compound & space group & theory & result & expt. \\
\hline
15R-ZnS & R3m & r²SCANh & calculated band gap 3.5 eV & ZnS (phase not stated): band gap = 3.8 eV (n-type) \\
CuAu-ordered copper indium disulfide & P-4m2, no. 115 & OFR2 & volume 21 Å³/atom & CuInS2 (I-42d): volume = 21.22 Å³/atom (diffraction) \\